Within DFT-PBEsol, Ta substituting for Nb in NbW2CN2 [Cm] (16.7% Ta) is found to have an a of 7.569 angstrom, a length of lattice vector b of 2.900 angstrom, a c of 5.778 angstrom, a mean dopant-site bond length (CN = 6) of 2.197 angstrom and a volume change per atom of 0.037 %.
Nb_Ta (site 2 of 2) in CaZrTa2O8 [No. 5] (substitution level 1/4) was studied in DFT-PBEsol, where its a equals 6.839 angstrom, its length of lattice vector b equals 10.71 angstrom, its c equals 4.999 angstrom, its mean dopant-site bond length (CN = 4) equals 1.898 angstrom and its volume change per atom equals -0.110 %.
Cu substituting for Co in fluorite-type CoSi2 [Fm-3m] (1 in 8) was studied in DFT-PBE, where its a equals 5.381 angstrom, its mean dopant-site bond length (CN = 8) equals 2.403 angstrom and its volume change per atom equals 1.236 %.
Within DFT-r2SCAN, HfTa2Si6 [No. 21] is found to have an a of 4.842 angstrom, a length of lattice vector b of 8.331 angstrom and a c of 6.636 angstrom.
Zr_Ta in ordered LiTa0.5Nb0.5O3 [No. 146] (substitution level 1/4) was studied in DFT-r2SCAN, where its a equals 5.152 angstrom, its c equals 13.94 angstrom, its mean dopant-site bond length (CN = 6) equals 2.088 angstrom and its volume change per atom equals 1.322 %.
Within DFT-PBEsol, In4PAs2Sb [R3m] is found to have an a of 4.343 angstrom and a c of 42.67 angstrom.
Within DFT-r2SCAN, SrSnP [No. 129] is found to have an a of 4.380 angstrom and a c of 8.983 angstrom. Measurements on it find a = 4.345, c = 8.942 Å (NbCrN type).
Within DFT-PBE, a sheet of AlGa5Se6 is found to have an a of 6.603 angstrom and a vertical distance between the top and bottom atoms of 4.847 angstrom.
Si substituting for Ge in ThRu2Ge2 [I4/mmm] (1 in 10) was studied in DFT-r2SCAN, where its a equals 4.278 angstrom, its c equals 9.905 angstrom, its mean dopant-site bond length (CN = 5) equals 2.419 angstrom and its volume change per atom equals -0.546 %.
Within DFT-PBEsol, α-LiAlO2 is found to have an a of 2.805 angstrom, a c of 14.20 angstrom, a density ρ of 3.393 g/cm3, an average nearest-neighbor distance of 1.963 angstrom and a minimum distance between any two atoms of 1.917 angstrom. As measured, it has a = 2.799, c = 14.18 Å (α) and a density of 3.4 g/cm³ (α, theoretical density).
Within DFT-PBE, Mg4SiGe [R-3m] (under +1.6% of biaxial strain in the (0001) plane ({111} on the underlying cubic axes)) is found to have an a of 4.590 angstrom and a c of 21.96 angstrom.
Within DFT-r2SCAN, Pb_Al (next to 3 As and 1 Sb) in ordered In0.5Al0.5As0.5Sb0.5 [No. 6] (substitution level 1/8) is found to have an a of 7.591 angstrom, a length of lattice vector b of 4.377 angstrom, a c of 7.544 angstrom, a mean dopant-site bond length (CN = 4) of 2.878 angstrom and a volume change per atom of 2.633 %.
Ga2AlAs3 [No. 156] was studied in DFT-PBE, where its a equals 4.072 angstrom and its c equals 9.966 angstrom.
Within DFT-PBEsol, Al_Si (site 2 of 2) in Pd2Si [No. 157] (substitution level 1/9) is found to have an a of 6.462 angstrom, a c of 3.476 angstrom, a mean dopant-site bond length (CN = 9) of 2.505 angstrom and a volume change per atom of 0.558 %.
Within DFT-PBE, Zr2O3Se [No. 25] is found to have an a of 3.988 angstrom, a length of lattice vector b of 7.263 angstrom and a c of 7.587 angstrom.
Ni_Co in CoSb3 [No. 204] (Ni doping level: 12.5%) was studied in DFT-PBE, where its a equals 9.137 angstrom, its mean dopant-site bond length (CN = 6) equals 2.574 angstrom and its volume change per atom equals 0.850 %.
Mg2Zn5O7 [R3m] was studied in DFT-r2SCAN, where its a equals 3.223 angstrom and its c equals 55.15 angstrom.
Within DFT-PBE, BiIn2GaO6 [R3] is found to have an a of 5.559 angstrom and a c of 14.87 angstrom.
BiSbSe2Te [No. 166] was studied in PBE+D3(BJ), where its a equals 4.172 angstrom, its c equals 57.49 angstrom, its density ρ equals 7.087 g/cm3, its average nearest-neighbor distance equals 2.907 angstrom and its mean interlayer spacing ⟨d⟩ equals 9.581 angstrom.
Within DFT (LDA), ordered Sb2Se0.5Te2.5 [No. 12] is found to have an a of 19.71 angstrom, a length of lattice vector b of 4.211 angstrom, a c of 7.287 angstrom, a density ρ of 6.660 g/cm3, an average nearest-neighbor distance of 2.991 angstrom and a conventional-cell β of 97.06 deg.
Within DFT-PBEsol, Bi2O2Se [I4/mmm] is found to have an a of 3.877 angstrom and a c of 12.15 angstrom. As measured, it has a = 3.88, c = 12.16 Å (tetragonal layered).
Within DFT-r2SCAN, WB [No. 15] is found to have an a of 4.425 angstrom, a length of lattice vector b of 4.425 angstrom and a c of 8.731 angstrom.
Ga_Al (next to 12 Al) in NiAl7 [No. 139] (Ga doping level: 7.14%) was studied in DFT-PBEsol, where its a equals 3.928 angstrom, its c equals 15.54 angstrom, its mean dopant-site bond length (CN = 12) equals 2.837 angstrom and its volume change per atom equals 0.159 %.
BaTiO3 [Pmm2] (under +1.5% of biaxial strain in the (100) plane) was studied in DFT-PBEsol, where its a equals 3.927 angstrom, its length of lattice vector b equals 4.017 angstrom and its c equals 4.113 angstrom.
Within DFT-PBEsol, ordered Hf0.5Ti0.5CuGe [No. 107] is found to have an a of 3.683 angstrom, a c of 13.21 angstrom, a density ρ of 9.245 g/cm3, an average nearest-neighbor distance of 2.551 angstrom and a minimum distance between any two atoms of 2.491 angstrom.
Within r2SCAN+D3(BJ), As_S in ordered HfS0.5Se1.5 [No. 164] (substitution level 1/6) is found to have an a of 7.422 angstrom, a c of 6.096 angstrom, a mean dopant-site bond length (CN = 3) of 2.636 angstrom and a volume change per atom of -0.797 %.
Within DFT-PBE, ilmenite-type MgGeO3 [R-3] is found to have an a of 5.011 angstrom and a c of 13.93 angstrom. When it is measured, a = 4.937, c = 13.741 Å (298 K, X-ray powder diffraction).
ZnNi2O4 [No. 88] was studied in DFT-PBEsol, where its a equals 5.784 angstrom and its c equals 8.116 angstrom.
ThPd4Al8 [No. 12] was studied in DFT-r2SCAN, where its a equals 10.40 angstrom, its length of lattice vector b equals 8.882 angstrom and its c equals 5.403 angstrom.
TiPBr [P3m1] was studied in r2SCAN+D3(BJ), where its a equals 3.534 angstrom, its c equals 6.058 angstrom, its density ρ equals 4.023 g/cm3, its average nearest-neighbor distance equals 2.490 angstrom and its mean interlayer spacing ⟨d⟩ equals 6.058 angstrom.
WGe2 [I4/mmm] was studied in DFT-PBE, where its a equals 3.341 angstrom, its c equals 8.288 angstrom, its density ρ equals 11.81 g/cm3, its average nearest-neighbor distance equals 2.704 angstrom and its minimum distance between any two atoms equals 2.695 angstrom. When WGe2 (I4/mmm) is measured, a = 3.32, c = 8.192 Å (β, MoSi2 type, synthesised at high pressure) and the density is 12.1 g/cm³ (MoSi2 type, X-ray density, Ge-rich limit of homogeneity range, X-ray powder diffraction).
Within DFT-PBEsol, Si_N (next to 3 Ge and 1 Sn) in SnGe2N4 [No. 74] (substitution level 1/16) is found to have an a of 6.005 angstrom, a length of lattice vector b of 6.208 angstrom, a c of 8.917 angstrom, a mean dopant-site bond length (CN = 4) of 2.111 angstrom and a volume change per atom of 7.269 %.